Simulation summary

* Cs2In2(Te4O10)(TeO3)2 (space group No. 2): PBEsol formation energy from the elements -1.3 eV atom⁻¹
* nickel orthovanadate (Ni3V2O8) (space group No. 64): optB86b-vdW formation energy from the elements -1.7 eV atom⁻¹
* orthorhombic ZnSb (space group Pbca): LDA formation energy from the elements 0.0 eV atom⁻¹; vs experiment: formation enthalpy = -15.8 kJ/mol, or -0.0819 eV per atom (at 298 K, by drop solution calorimetry)
* lanthanum copper oxytelluride (LaCuOTe) (space group No. 129): revTPSS formation energy from the elements -1.9 eV atom⁻¹